{"compound": "GaB4AsSb4", "space_group": "#8", "method": "HSE", "computed energy band gap [eV]": 0.52}
{"compound": "NaLaIn2I6", "space_group": "#146", "system": "uniaxial [0001] strain of -4.5%", "method": "AM05", "computed energy band gap [eV]": 2.60}
{"compound": "Sn6H18F2N2Pd", "space_group": "#12", "system": "pressure: 6 GPa", "method": "r2SCAN+rVV10", "computed energy band gap [eV]": 1.55}
{"compound": "tetragonal InTe", "space_group": "I4/mcm", "method": "HSE", "computed energy band gap [eV]": 0.33, "lab value": "band gap = 0.4 eV (tetragonal TlSe-type, 77 K, scanning tunnelling spectroscopy)"}
{"compound": "InAl5As4P2", "space_group": "P3m1", "system": "at 6 GPa", "method": "LDA", "computed energy band gap [eV]": 1.34}
{"compound": "C4H14F2CoN2O6", "space_group": "#14", "method": "HISS", "computed energy band gap [eV]": 6.48}
{"compound": "KBiHfTiO6", "space_group": "F-43m", "method": "GGA-PBEsol", "computed energy band gap [eV]": 1.22}
{"compound": "LuIrAl", "space_group": "#189", "system": "-1.2% isotropic strain within the (0001) plane", "method": "HSE12s+SOC", "computed energy band gap [eV]": 0.00}
{"compound": "Ca3Ni7SiGe", "space_group": "#160", "method": "HISS", "computed energy band gap [eV]": 0.00}
{"compound": "ordered Na2AgI2.5Cl0.5", "space_group": "#12", "method": "r²SCAN", "computed energy band gap [eV]": 2.75}
{"compound": "Mg3Cd3S4Se2", "space_group": "#156", "method": "M08-HX", "computed energy band gap [eV]": 4.53}
{"compound": "AuSbTe", "space_group": "#15", "method": "r2SCAN+SOC", "computed energy band gap [eV]": 0.52}
{"compound": "C14H9I", "space_group": "#62", "system": "pressure: 3 GPa", "method": "DD-RSH-CAM", "computed energy band gap [eV]": 3.78}
{"compound": "NaCl-type HgTe", "system": "pressure: 2 GPa", "method": "HSE", "computed energy band gap [eV]": 0.00, "lab value": "HgTe (F-43m) at ambient pressure: band gap = 0.0 eV (300 K)"}
{"compound": "CaAg2Ge2", "space_group": "#139", "system": "+4.5% isotropic strain within the (001) plane", "method": "GGA-PBEsol", "computed energy band gap [eV]": 0.00}
{"compound": "SiHBr3", "space_group": "P63", "method": "r2SCAN+D3(BJ)", "computed energy band gap [eV]": 5.17}
{"compound": "Na3CrBr6", "space_group": "P-31c", "system": "on the lattice of Na3CrCl6", "method": "PBE0", "computed energy band gap [eV]": 4.00}
{"compound": "NbOs3", "space_group": "#221", "method": "MS2", "computed energy band gap [eV]": 0.00}
{"compound": "Ti4V2Ge5", "space_group": "#72", "method": "HSE", "computed energy band gap [eV]": 0.00}
{"compound": "InBN2", "space_group": "#156", "system": "at the lattice parameters of GaBN2", "method": "WC", "computed energy band gap [eV]": 1.58}
{"compound": "thiourea phase V (CH4N2S)", "system": "pressure: 8 GPa", "method": "vdW-DF", "computed energy band gap [eV]": 2.87}
{"compound": "BeTiIrAl", "space_group": "#216", "method": "N12", "computed energy band gap [eV]": 0.76}
{"compound": "TiNbW2Ru4Co8", "space_group": "#107", "method": "GGA-PBEsol", "computed energy band gap [eV]": 0.00}
{"compound": "epsilon-FeSi", "system": "pressure: 8 GPa", "method": "GLLB-SC", "computed energy band gap [eV]": 0.37, "lab value": "FeSi (B20, P213) at ambient pressure: band gap = 0.05 eV (at low temperature, approximate)"}
{"compound": "Y3TaO7", "space_group": "#63", "system": "(010) plane strained biaxially by -3%, remaining dimensions unchanged", "method": "HSE", "computed energy band gap [eV]": 4.98}
{"compound": "AgCu2S2O10", "space_group": "#12", "system": "pressure: 2.5 GPa", "method": "r²SCAN", "computed energy band gap [eV]": 0.00}
{"compound": "CuSc4AlTe8", "space_group": "#111", "method": "HSE", "computed energy band gap [eV]": 1.60}
{"compound": "PbGe2Cl6", "space_group": "#12", "system": "uniaxial [100] strain of -1%", "method": "HSE", "computed energy band gap [eV]": 3.68}
{"compound": "MnFeCo3Ni3", "space_group": "#38", "method": "rMS-RPBEl", "computed energy band gap [eV]": 0.00}
{"compound": "Na4Si3Ge", "space_group": "Pmm2", "system": "-1% biaxial strain in the (010) plane", "method": "GGA-PBEsol", "computed energy band gap [eV]": 0.00}
{"compound": "MgHg2ZnTe4", "space_group": "I-4", "system": "on the lattice of CdHg2ZnTe4", "method": "HSE", "computed energy band gap [eV]": 1.21}
{"compound": "willemite-II Si3N4", "method": "PBE0@PBE", "computed energy band gap [eV]": 6.24, "lab value": "Si3N4 (amorphous): band gap = 5.0 eV (approximate value)"}